{"compound": "silicon phosphide", "space_group": "P-3m1", "system": "neutral phosphorus vacancy, calculated in a cell of 36 atoms", "method": "HSE06+D3(BJ)", "calculated widest gap near the Fermi level [eV]": 0.220, "calculated gap between filled and empty levels [eV]": 0.000, "expt.": "undoped SiP (Cmc21): band gap 1.71 eV"}